Within r2SCAN meta-GGA, the (100) surface of Gd3Ga5O12 (space group Ia-3d) is found to have a surface energy per unit area of 1.52 J/m^2.

Within HSE06+D3, Pb15CdO16 (space group Cm) is found to have a formation enthalpy of -1.01 eV/atom.

Ni5Pd3 (space group P4/mmm) was studied in r2SCAN meta-GGA, where its ρ equals 10.35 g cm⁻³, its ΔE vs. competing phases equals 49 meV per atom, its cohesive energy equals 4.39 eV/atom and its Fermi-level density of states equals 1.07 per eV per atom.

Within revTPSS, Ba6Ag5 (space group Immm) is found to have a magnetic moment of 0.00 μB per atom.

Sc6Ru5In (space group Immm) was studied in r2SCAN meta-GGA, where its ρ equals 7.20 g cm⁻³, its ΔE vs. competing phases equals -3 meV per atom, its cohesive energy equals 5.44 eV/atom and its Fermi-level density of states equals 0.37 per eV per atom.

Within r2SCAN meta-GGA, La15Ni20P20O10Cl (space group I4) (spin-unpolarized) is found to have a ρ of 6.22 g cm⁻³, a cohesive energy of 5.45 eV/atom and a Fermi-level density of states of 0.397 per eV per atom.

Within PET-MAD, by classical dynamics at 300 K, MgZr2N3 (space group Pnma) (temperature: 1600) is found to have a linear thermal expansion coefficient at 300 K from molecular dynamics with a universal interatomic potential of 9.2 10⁻⁶/K.

The (103) surface of SrAg2Sn2 (space group I4/mmm) was studied in r2SCAN meta-GGA, where its energy of hydrogen adsorption with the regularized-restored SCAN (r²SCAN) functional equals 0.03 eV, its energy of chlorine adsorption with the regularized-restored SCAN (r²SCAN) functional equals -1.76 eV and its r2SCAN adsorption energy of H relative to that of Cl equals 1.78 eV.

YCu2Te3 (space group C2/m) was studied in HSE06 hybrid DFT, where its calculated direct band gap equals 0.60 eV.

Within r2SCAN meta-GGA, La4Mg3Ag10 (space group Cmce) is found to have an average volume per atom of 22.7 Å³ per atom.

The (20-1) surface of CaNi(SO4)2 (space group C2/m) was studied in r²SCAN+U, where its surface energy per unit area equals 0.62 J/m^2.

Within r²SCAN+rVV10, Ag2AlBSe4 (space group I-4) is found to have an average volume per atom of 21.6 Å³ per atom.

Within r2SCAN meta-GGA, Sr2CrTaO6 (space group Fm-3m) is found to have an average volume per atom of 12.3 Å³ per atom.

Y_{Ge} in Cu2GeO3 (space group Cc) was studied in the study of a defect (r²SCAN, along one configuration coordinate), where its full width at half maximum of the defect emission at 300 K equals 0.24 eV.

Within the study of a defect (r²SCAN, against HSE06's band edges), O_{i} in NiSi64 (space group R-3m) is found to have an E_f(defect) at EF = (EV + EC)/2 for the most favorable chemical potentials of 1.53 eV and an interstitial formation energy at mid-gap (elemental reference) of -3.00 eV.

Within r2SCAN meta-GGA, CsCaCo4P4 (space group P4/mmm) is found to have a formation enthalpy of -0.69 eV/atom.

The (11-20) surface of Zn2In2O5 (space group R3m) was studied in r2SCAN meta-GGA, where its valence band maximum below the vacuum level equals 5.85 eV.

Within r²SCAN+rVV10, BaSbF5 (space group Pbcm) is found to have an average volume per atom of 17.0 Å³ per atom. Measurements on it find a volume of 17.44 Å³/atom (diffraction).

The (121) surface of perovskite HoScO3 was studied in r²SCAN+rVV10 (remark: 4f levels left out), where its χ (semilocal DFT) equals 1.73 eV and its ionization potential (semilocal DFT) equals 6.86 eV.

Within r2SCAN meta-GGA, FeNi2 (space group I41/amd) is found to have a ρ of 8.73 g cm⁻³, a ΔE vs. competing phases of 15 meV per atom, a cohesive energy of 4.76 eV/atom and a Fermi-level density of states of 0.95 per eV per atom. Measurements on FeNi2 (awaruite, Pm-3m) find a density of 8.1 g/cm³ (natural mineral, specific gravity, minor Co, S and SiO2).

Within r2SCAN meta-GGA, the (01-15) surface of Hf4NbN5 (space group R-3m) is found to have a surface energy per unit area of 1.94 J/m^2.

Within r²SCAN+rVV10, ZnBe3Se4 (space group P-43m) is found to have a donor level depth EC − ED (hydrogenic model) of 104.6 meV, a donor Bohr radius of 8.4 angstrom and a static dielectric constant for point-charge screening of 8.1.

Within r2SCAN meta-GGA, the (331) surface of Er6Cu16Al7 (space group Fm-3m) is found to have a surface energy per unit area of 1.67 J/m^2.

Within r²SCAN+rVV10, SrAg2BiSb (space group P4/nmm) is found to have a formation enthalpy of -0.47 eV/atom.

Within optB86b-vdW, rocksalt TiN (space group Fm-3m) is found to have an E_surf for the lowest-energy termination of the most easily formed face of 1.72 J/m^2 and a work function of the most stable termination of the lowest-energy surface of 3.12 eV.

Ti4OsBi2 (space group I4/mcm) was studied in r2SCAN meta-GGA, where its largest atomic magnetic moment equals 0.57 μB, its saturation magnetization equals 0.00 T and its energy advantage of parallel spin alignment over the best alternative arrangement equals -12 meV per magnetic atom.

Within two-component LDA, Gd2Sn2O7 (space group Fd-3m) is found to have a perfect-crystal positron annihilation lifetime of 153.1 ps.

Within r²SCAN+rVV10, LiNi4Sb12 (space group Im-3) is found to have a formation enthalpy of -0.15 eV/atom.

Au2HfIn (space group Fm-3m) was studied in r2SCAN meta-GGA, where its average volume per atom equals 19.1 Å³ per atom. As measured, it has a volume of 17.28 Å³/atom (diffraction).

Within r2SCAN meta-GGA, Ti5VC5 (space group C2/m) is found to have a formation enthalpy of -0.85 eV/atom.

Within r2SCAN meta-GGA, Ti3SiN2 (space group P63/mmc) is found to have a surface energy γ of the lowest-energy face in its most stable termination at the nitrogen-rich limit of 1.63 J/m^2 and a work function of the most stable termination of the lowest-energy surface in the N-rich limit of 3.36 eV.

Within HSE06, as a correction to r²SCAN+rVV10, the (110) surface of chalcopyrite AgInTe2 (atoms: as cut, against: water) is found to have an ionization potential from the HSE06 hybrid functional of 5.16 eV and a HSE06 electron affinity of 4.17 eV.